* W3Mo2 (space group Fmmm), -1.5% uniaxial strain along [001]: SevenNet-l3i5 (machine-learned potential) volume 16.0 A^3/atom
* Nb₂Ru₃Ti₃ (space group No. 65): GGA-PBEsol volume 15.0 A^3/atom
* Cl₄Si (space group No. 217), under 0.5 GPa: r²SCAN+D3(BJ) volume 30.4 A^3/atom
* ordered In₀.₆Al₀.₄As₀.₄Sb₀.₆ (space group No. 160), -3% (0001) biaxial strain: GGA-PBEsol volume 28.5 A^3/atom
* rock-salt ZnTe (space group Fm-3m): PET-MAD-S 1.6 (machine-learned potential) volume 23.5 A^3/atom [experiment: ZnTe (F-43m): volume 28.22 Å³/atom (diffraction)]
* IrSbTe (space group No. 31): MACE-MPA-0 (machine-learned potential) volume 23.5 A^3/atom
* Zr2MnIn (space group P4/mmm), at 7.5 GPa: GGA-PBEsol volume 18.0 A^3/atom
* Al₅Fe₄Ni (space group No. 123): MACE-MPA-0 (machine-learned potential) volume 11.7 A^3/atom
* ordered YSe₀.₂₅S₀.₇₅ (space group No. 65): PET-OMAD-S (machine-learned potential) volume 21.0 A^3/atom
* MgCdHg2Se4 (space group Fmm2): GGA-PBEsol volume 28.1 A^3/atom
* AsCdGdO (space group No. 129), -1.6% (001) biaxial strain: r²SCAN volume 19.0 A^3/atom
* Ga₂Mg₂S₅ (space group No. 164), -2% (0001) biaxial strain: rev-vdW-DF2 volume 19.6 A^3/atom
* CdMg₃O₇Zn₃ (space group No. 160): r²SCAN volume 12.4 A^3/atom
* As₄CdGa₄Se (space group No. 160): GGA-PBEsol volume 23.7 A^3/atom
* HfCr4Al3 (space group P4/mmm): r²SCAN volume 14.9 A^3/atom
* spinel GeNi₂O₄: MACE-MPA-0 (machine-learned potential) volume 10.4 A^3/atom
* Be3CdHg3S7 (space group R3m): GGA-PBEsol volume 20.1 A^3/atom
* Si₃Ta₃W (space group No. 160): GGA-PBEsol volume 16.6 A^3/atom
* ordered MoReS₀.₅Se₃.₅ (space group No. 8), under uniaxial strain of +0.8% in the [001] direction: r²SCAN+D3(BJ) volume 20.1 A^3/atom
* Pd₂Pt₆Zr (space group No. 44): HSE volume 15.5 A^3/atom
* ordered NbW₀.₅Mo₀.₅ (space group No. 225): BLYP volume 17.6 A^3/atom
* C6H6N2O2 (space group Pna21), at 4 GPa: HSE06+D3 volume 7.8 A^3/atom [experiment: C6H6N2O2 (Pna21) at ambient pressure: volume 9.22 Å³/atom (100 K, diffraction)]
* TlScF6 (space group R-3): r²SCAN volume 15.0 A^3/atom
* La₂MgO₆Zr (space group No. 148), +0.5% (0001) biaxial strain: HSE volume 13.2 A^3/atom
* tetragonal IrTi: GGA-PBEsol volume 14.6 A^3/atom [experiment: volume 14.74 Å³/atom (diffraction)]
* Li2SiTe3 (space group Imm2): LDA volume 27.6 A^3/atom
* C₂Se₂SnTi₃ (space group No. 156): PET-OMat-S (machine-learned potential) volume 15.9 A^3/atom
* AlV₃ (space group No. 194): SOGGA volume 13.6 A^3/atom
* Al₂C₂Cr₃Nb (space group No. 156), -1% (0001) biaxial strain: HISS volume 11.3 A^3/atom
* MnNiRhTa (space group No. 119): PET-OMat-S (machine-learned potential) volume 13.9 A^3/atom
* AlCu₅Hg₂ (space group No. 139): TM (remark: doubtful: the cell isn't fully relaxed) volume 13.9 A^3/atom
* C₅Si₂TiV₂ (space group No. 156), +1% (0001) biaxial strain: PET-MAD-S 1.6 (machine-learned potential) volume 11.5 A^3/atom